Computed values

r2SCAN+rVV10 run on CsIn2Cl3 in Pmc21 finished: energy of formation = -1.4 eV per atom
r2SCAN+rVV10 run on ReH2Cl6 in C2/c finished: energy of formation = -0.8 eV per atom
DFT-r2SCAN run on Ag9In2Bi in P4/mmm finished: energy of formation = 0.0 eV per atom
DFT-r2SCAN run on orthorhombic Ba₃ReO₅Cl₂ in Cmcm finished: energy of formation = -2.7 eV per atom
r2SCAN+rVV10 run on monoclinic K₃La₂CeTe₆ in C2/m finished: energy of formation = -1.7 eV per atom
DFT-r2SCAN run on tetragonal SrAg₂Zn₂ in I4/mmm finished: energy of formation = -0.2 eV per atom
DFT-r2SCAN run on tetragonal Ti₂ZnGa in P4/mmm finished: energy of formation = -0.4 eV per atom
DFT-r2SCAN run on In6MoO12 in R-3 finished: energy of formation = -1.9 eV per atom
DFT-r2SCAN run on monoclinic Ca₃Cu₃Al₈ in C2/m finished: energy of formation = -0.3 eV per atom
r2SCAN+rVV10 run on monoclinic CuTeCl₆ in C2 finished: energy of formation = -0.7 eV per atom
DFT-r2SCAN run on tetragonal Ag₃NpF₈ in I4/mmm finished: energy of formation = -2.4 eV per atom
DFT-r2SCAN run on orthorhombic Nb₁₂Sn₃Sb in Pmmm finished: energy of formation = -0.3 eV per atom
DFT-r2SCAN run on V in P63/mmc finished: energy of formation = 0.1 eV per atom
DFT-r2SCAN run on monoclinic Sc₂NiCu₆ in C2/m finished: energy of formation = -0.1 eV per atom
DFT-r2SCAN run on monoclinic CsAs₃O₈ in C2/c finished: energy of formation = -1.5 eV per atom
r2SCAN+rVV10 run on monoclinic TlPb₂InCl₈ in P2/m finished: energy of formation = -1.4 eV per atom
DFT-r2SCAN run on monoclinic LaAcFeN₃ in P2₁/m finished: energy of formation = -1.0 eV per atom
DFT-r2SCAN run on tetragonal PdPtAuAl in P4mm finished: energy of formation = -0.6 eV per atom
DFT-r2SCAN run on monoclinic RbLiTlF₅ in C2/c finished: energy of formation = -2.6 eV per atom
DFT-r2SCAN run on orthorhombic LiBaErS₃ in Cmcm finished: energy of formation = -2.3 eV per atom
DFT-r2SCAN run on Li3La3PbSn2 in P-62m finished: energy of formation = -0.8 eV per atom
r2SCAN+rVV10 run on hexagonal TaV₃Se₈ in P-6m2 finished: energy of formation = -0.9 eV per atom
r2SCAN+rVV10 run on monoclinic Rb₃PrNd₂S₆ in C2/m finished: energy of formation = -2.1 eV per atom
r2SCAN+rVV10 run on orthorhombic LaSb₂ in Cmce finished: energy of formation = -1.0 eV per atom [measured: formation enthalpy -276 kJ/mol (300 K, direct-reaction isoperibol calorimetry)]